Calculated properties

GW (G₀W₀@PBEsol) predicts that low quartz (silicon(IV) oxide) has a calculated band gap of 8.8 eV. When it is measured, the band gap is 9.0 eV (quartz, approximate).

SCAN predicts that Ba2BiTaO6 (space group C2/m) has a calculated band gap of 2.8 eV. In experiments on Ba2BiTaO6 (R-3), the band gap is 3.2 eV (film, 40 nm, optical absorption).